Simulation summary

crystal	symmetry	experiment	method	remark	result
TiCoRhSi	F-43m	-	r2SCAN+rVV10	-	maximum local magnetic moment 1.59 μ_B; net magnetization 0.46 T; magnitude of the spin polarisation P at the Fermi energy 100 %; energy of the lowest non-ferromagnetic order relative to the ferromagnetic state 32 meV per magnetic atom
Cl$_4$F$_7$Rb$_7$V$_2$	I4/mmm	-	r2SCAN+U	-	maximum local magnetic moment 2.25 μ_B; net magnetization 0.00 T; energy of the lowest non-ferromagnetic order relative to the ferromagnetic state -17 meV per magnetic atom
LaCoN	Cmcm	-	r²SCAN	-	maximum local magnetic moment 1.63 μ_B; net magnetization 0.00 T; magnitude of the spin polarisation P at the Fermi energy 0.0 %; energy of the lowest non-ferromagnetic order relative to the ferromagnetic state -29 meV per magnetic atom
tetragonal FeGaMn$_2$	I$\bar{4}$m2	FeGaMn2 (tetragonal Heusler (D0_22-type), I4/mmm): saturation moment per atom 0.1775 μB (5 K, magnetometry)	r²SCAN	-	maximum local magnetic moment 3.67 μ_B; net magnetization 0.21 T; magnitude of the spin polarisation P at the Fermi energy 41 %; energy of the lowest non-ferromagnetic order relative to the ferromagnetic state -56 meV per magnetic atom
B$_4$FeNiW$_4$	P4/mnc	-	r²SCAN	-	maximum local magnetic moment 2.24 μ_B; net magnetization 0.00 T; magnitude of the spin polarisation P at the Fermi energy 0.0 %; energy of the lowest non-ferromagnetic order relative to the ferromagnetic state -45 meV per magnetic atom
Cl$_2$FFe	C2/c	-	r2SCAN+U	-	maximum local magnetic moment 3.86 μ_B; net magnetization 0.00 T; energy of the lowest non-ferromagnetic order relative to the ferromagnetic state -160 meV per magnetic atom
Co$_2$Se$_4$Sn	Pmn2$_1$	-	r²SCAN	-	maximum local magnetic moment 2.26 μ_B; net magnetization 0.00 T; energy of the lowest non-ferromagnetic order relative to the ferromagnetic state -121 meV per magnetic atom
O$_9$Ta$_7$V$_2$	P2/m	-	GGA-PBE	-	maximum local magnetic moment 0.84 μ_B; net magnetization 0.00 T; magnitude of the spin polarisation P at the Fermi energy 0.0 %; energy of the lowest non-ferromagnetic order relative to the ferromagnetic state -7 meV per magnetic atom
Co$_5$Cu$_2$Li$_2$O$_{10}$	P$\bar{3}$m1	-	r²SCAN	the magnetic order is undecided	maximum local magnetic moment 0.31 μ_B; net magnetization 0.00 T; magnitude of the spin polarisation P at the Fermi energy 0.0 %; energy of the lowest non-ferromagnetic order relative to the ferromagnetic state -4 meV per magnetic atom
Br$_6$NiV$_2$	Pnnm	-	r2SCAN+rVV10	-	maximum local magnetic moment 2.47 μ_B; net magnetization 0.22 T; energy of the lowest non-ferromagnetic order relative to the ferromagnetic state -65.3 meV per magnetic atom
KFe(CO3)2	Pa-3	-	r²SCAN	-	maximum local magnetic moment 3.98 μ_B; net magnetization 0.00 T; energy of the lowest non-ferromagnetic order relative to the ferromagnetic state -13 meV per magnetic atom
manganese(III) oxyhydroxide (MnO(OH))	Cmc2$_1$	-	r2SCAN+U+rVV10	-	maximum local magnetic moment 3.32 μ_B; net magnetization 0.00 T; energy of the lowest non-ferromagnetic order relative to the ferromagnetic state -69 meV per magnetic atom
BaMo$_2$O$_4$	C2/m	-	r2SCAN+U	-	maximum local magnetic moment 1.73 μ_B; net magnetization 0.00 T; energy of the lowest non-ferromagnetic order relative to the ferromagnetic state -122 meV per magnetic atom
MnNi$_2$Ta	I$\bar{4}$m2	-	r²SCAN	-	maximum local magnetic moment 3.19 μ_B; net magnetization 0.77 T; magnitude of the spin polarisation P at the Fermi energy 58 %; energy of the lowest non-ferromagnetic order relative to the ferromagnetic state 134 meV per magnetic atom
K$_2$MnO$_3$	Imma	-	r2SCAN+U	-	maximum local magnetic moment 2.59 μ_B; net magnetization 0.00 T; energy of the lowest non-ferromagnetic order relative to the ferromagnetic state -82 meV per magnetic atom
LiCo5	Cmmm	-	r²SCAN	-	maximum local magnetic moment 2.05 μ_B; net magnetization 1.66 T; magnitude of the spin polarisation P at the Fermi energy 66 %; energy of the lowest non-ferromagnetic order relative to the ferromagnetic state 175 meV per magnetic atom